DFT results

| Crystal | Space group | System | Functional | Remark | Result | experiment |
|---|---|---|---|---|---|---|
| hexagonal barium iodide | - | - | HSE06+D3(BJ) | - | computed widest band gap in the vicinity of the Fermi level 4.031 eV; computed gap between the highest occupied and lowest unoccupied levels 4.031 eV | - |
| CdZnSSe | Pmc21 | neutral S-on-Se antisite, 32-atom cell | HSE06@PBE | - | computed widest band gap in the vicinity of the Fermi level 2.004 eV; computed gap between the highest occupied and lowest unoccupied levels 2.004 eV | Cd0.5Zn0.5S0.5Se0.5 (wurtzite, P63mc): band gap = 2.43 eV (film, 300 K, optical transmission) |
| monoclinic Si3Ge3N8 | Pm, no. 6 | - | PBE | - | computed widest band gap in the vicinity of the Fermi level 3.172 eV; computed gap between the highest occupied and lowest unoccupied levels 3.172 eV | - |
| AlPS4 | I222 | I substituting for S, 6.25% I | HSE06 | doubtful: the run may have ended in a false, metastable or unconverged electronic or spin state | computed widest band gap in the vicinity of the Fermi level 1.681 eV; computed gap between the highest occupied and lowest unoccupied levels 0.000 eV; net spin magnetisation per cell 0.000 μ_B; largest on-site spin moment 0.000 μ_B | - |
| rhombohedral Ga3AlO6 | R3, no. 146 | V_Ga^{0} defect (site 3 of 3), supercell of 40 atoms | PBEsol | - | computed widest band gap in the vicinity of the Fermi level 3.221 eV; computed gap between the highest occupied and lowest unoccupied levels 0.000 eV | Al0.5Ga1.5O3 (alloy, monoclinic beta, C2/m): band gap = 5.15 eV (film, XPS energy loss onset) |
| BiSb3Se3Te3 | - | neutral Se vacancy (next to 2 Bi and 4 Sb) in a sheet, 20-atom cell | HSE06 | - | computed widest band gap in the vicinity of the Fermi level 0.526 eV; computed gap between the highest occupied and lowest unoccupied levels 0.526 eV | - |
| trigonal WMoS2Se2 | P3m1, no. 156 | W_Se^{0} defect (next to 3 Mo), supercell of 24 atoms | HSE03 | doubtful | computed widest band gap in the vicinity of the Fermi level 0.338 eV | WMoS2Se2 (alloy, P63/mmc): optical gap = 1.74 eV (nanostructure, UV-Vis absorbance) |
| BiSbSTe2 | - | freestanding sheet | HSE06 | - | computed widest band gap in the vicinity of the Fermi level 1.166 eV; computed gap between the highest occupied and lowest unoccupied levels 1.166 eV | - |
| orthorhombic HfVO4 | Pmn21, no. 31 | - | HSE06 | - | computed widest band gap in the vicinity of the Fermi level 2.836 eV; computed gap between the highest occupied and lowest unoccupied levels 2.836 eV; largest on-site spin moment 1.031 μ_B | - |
| MgCdGa4O8 | F-43m | - | HSE06@PBE | - | computed widest band gap in the vicinity of the Fermi level 3.886 eV; computed gap between the highest occupied and lowest unoccupied levels 3.886 eV | - |
| monoclinic H2MnO2 | C2/m, no. 12 | - | HSEsol | - | computed widest band gap in the vicinity of the Fermi level 3.018 eV; computed gap between the highest occupied and lowest unoccupied levels 3.018 eV; largest on-site spin moment 4.585 μ_B | H2MnO2 (trigonal, P-3m1): ordered moment = 4.9 μB (for Mn, 4.2 K) |
| rocksalt lead telluride | Fm-3m, no. 225 | - | r2SCAN+rVV10 | - | computed widest band gap in the vicinity of the Fermi level 0.975 eV; computed gap between the highest occupied and lowest unoccupied levels 0.975 eV | band gap = 0.3 eV (rock-salt) |
| monoclinic SiGe | Cm, no. 8 | - | LDA | - | computed widest band gap in the vicinity of the Fermi level 0.491 eV; computed gap between the highest occupied and lowest unoccupied levels 0.491 eV | Si0.5Ge0.5 (alloy, amorphous): optical gap = 1.45 eV (film, hydrogenated a-Si,Ge:H, about 50 at.% Ge, glow discharge, Tauc plot) |
| orthorhombic Zn4SSe2Te | Pmm2, no. 25 | - | PBE | - | computed widest band gap in the vicinity of the Fermi level 1.171 eV; computed gap between the highest occupied and lowest unoccupied levels 1.171 eV | - |
| GeSb2Se2Te2 | - | V_Te^{0} defect (3-fold site) in a sheet, supercell of 28 atoms | LDA | - | computed widest band gap in the vicinity of the Fermi level 0.549 eV; computed gap between the highest occupied and lowest unoccupied levels 0.549 eV | - |
| BaSr2Ti3O9 | P-3m1 | neutral Ti vacancy (site 1 of 2), 30-atom cell | MS2 | - | computed widest band gap in the vicinity of the Fermi level 1.032 eV; computed gap between the highest occupied and lowest unoccupied levels 0.344 eV | - |
| CuAu-ordered Ga2PAs | P-4m2, no. 115 | - | PBEsol | - | computed widest band gap in the vicinity of the Fermi level 1.041 eV; computed gap between the highest occupied and lowest unoccupied levels 1.041 eV | Ga2PAs (alloy, F-43m): band gap = 2.0 eV (300 K) |
| monoclinic Ge3Si7 | Cm, no. 8 | - | PBE | - | computed widest band gap in the vicinity of the Fermi level 0.398 eV; computed gap between the highest occupied and lowest unoccupied levels 0.398 eV | Si0.70Ge0.30 (alloy, amorphous): optical gap = 1.5 eV (film, hydrogenated (a-Si1-xGex:H)) |
| trigonal WMo3SeTe7 | P3m1, no. 156 | W_Mo^{0} defect (site 3 of 3), supercell of 36 atoms | HSE06@PBE | - | computed widest band gap in the vicinity of the Fermi level 0.930 eV; computed gap between the highest occupied and lowest unoccupied levels 0.930 eV | - |
| rhombohedral InAlS3 | R3c, no. 161 | V_Al^{0} defect, supercell of 30 atoms | r2SCAN | - | computed widest band gap in the vicinity of the Fermi level 2.019 eV; computed gap between the highest occupied and lowest unoccupied levels 0.000 eV | - |
| cubic Al3InN4 | Pm-3m, no. 221 | - | HSE06@PBE | - | computed widest band gap in the vicinity of the Fermi level 3.343 eV; computed gap between the highest occupied and lowest unoccupied levels 3.343 eV | - |
| trigonal ScInAlN3 | P3m1, no. 156 | V_Sc^{0} defect, supercell of 24 atoms | LDA | - | computed widest band gap in the vicinity of the Fermi level 1.875 eV; computed gap between the highest occupied and lowest unoccupied levels 0.000 eV | - |
| rhombohedral LuAlO3 (LuAP) | R3c, no. 161 | Cd_Al defect, x_Cd = 25% | PBEsol | - | computed widest band gap in the vicinity of the Fermi level 3.803 eV; computed gap between the highest occupied and lowest unoccupied levels 0.000 eV | - |
| monoclinic Cd3HgZn2S6 | Cm, no. 8 | Mg_Cd defect (site 2 of 3), 1/9 substitution | PBE0@PBE | - | computed widest band gap in the vicinity of the Fermi level 2.846 eV; computed gap between the highest occupied and lowest unoccupied levels 2.846 eV | - |
| hexagonal AlBNP | P-6m2, no. 187 | C_N defect, 1/12 substitution | HSE03 | - | computed widest band gap in the vicinity of the Fermi level 0.967 eV; computed gap between the highest occupied and lowest unoccupied levels 0.967 eV; net spin magnetisation per cell 1 μ_B; largest on-site spin moment 0.303 μ_B | - |
| tetragonal MgCd2ZnTe4 | I-4, no. 82 | - | PBE | - | computed widest band gap in the vicinity of the Fermi level 1.095 eV; computed gap between the highest occupied and lowest unoccupied levels 1.095 eV | - |
| monoclinic Zn6S5Se | Cm, no. 8 | H_i^{0} defect, supercell of 24 atoms | PBE | - | computed widest band gap in the vicinity of the Fermi level 1.546 eV; computed gap between the highest occupied and lowest unoccupied levels 0.000 eV | - |
| monoclinic Y2GeSiO7 | Cm, no. 8 | - | PBE0 | - | computed widest band gap in the vicinity of the Fermi level 7.046 eV; computed gap between the highest occupied and lowest unoccupied levels 7.046 eV | - |
| cubic Cs2CdPbF6 | Fm-3m, no. 225 | V_Cs^{0} defect, supercell of 40 atoms | LDA | - | computed widest band gap in the vicinity of the Fermi level 3.384 eV; computed gap between the highest occupied and lowest unoccupied levels 0.000 eV | - |
| defect chalcopyrite HgGa2S4 | I-4 | under +1% of biaxial strain in the (001) plane | r2SCAN | - | computed widest band gap in the vicinity of the Fermi level 2.166 eV; computed gap between the highest occupied and lowest unoccupied levels 2.166 eV | unstrained HgGa2S4 (I-4): band gap = 2.84 eV (single crystal, photoelectric measurements) |
| monoclinic WSSe | Cm, no. 8 | As_Se defect (site 4 of 4), x_As = 25% | GFN1-xTB (tight binding) | - | computed widest band gap in the vicinity of the Fermi level 0.570 eV; computed gap between the highest occupied and lowest unoccupied levels 0.000 eV | WSSe (P3m1): optical gap = 1.84 eV (film, 1 layer, photoluminescence band centre) |
| Li2ZrWO6 | R3 | N substituting for O (site 1 of 2), 16.7% N | vdW-DF-C09 | - | computed widest band gap in the vicinity of the Fermi level 1.822 eV; computed gap between the highest occupied and lowest unoccupied levels 0.000 eV | - |